DFT results

## Co2 Ni2 Pt1 [R3m], +2.4% biaxial strain in the (11-20) plane
EAM (force field) results
volume: 12.1 Å³/atom

## Cd2 Te3 Zn1 [Imm2]
MACE-MPA-0 (machine-learned potential) results
volume: 34.3 Å³/atom

## Ga6N5P [Cm], +3% biaxial strain in the (001) plane
PBEsol results
volume: 13.1 Å³/atom

## Si5 Sn7 [P3m1], -2% biaxial strain in the (0001) plane
PET-OMAD-S (machine-learned potential) results
volume: 27.3 Å³/atom

## Al1 Bi2 O6 Ti1 [R-3]
PBEsol results
volume: 11.4 Å³/atom

## CsCl-type iron monoaluminide
MACE-MPA-0 (machine-learned potential) results
volume: 11.7 Å³/atom
experimental value: volume 12.32 Å³/atom (diffraction)

## magnesium germanium nitride [P3m1], -0.75% biaxial strain in the (0001) plane
PBEsol results
volume: 11.9 Å³/atom

## HgMg3S2Se2 [P3m1]
LDA results
volume: 24.9 Å³/atom

## Li1 Pt2 [Fd-3m]
PBE results
volume: 17.1 Å³/atom
experimental value: volume 18.29 Å³/atom (diffraction)

## Ge1 O6 Sn1 Zn2 [C2/m], -1% uniaxial strain along [001]
rigid-ion Morse (force field) results
volume: 11.4 Å³/atom

## Ge3 O8 Sn1 [Immm], +0.8% uniaxial strain along [010]
rigid-ion Morse (force field) results
volume: 10.1 Å³/atom

## Cu1 Zr3 [Pm-3m], -1% uniaxial strain along [111]
MEAM (force field) results
volume: 20.1 Å³/atom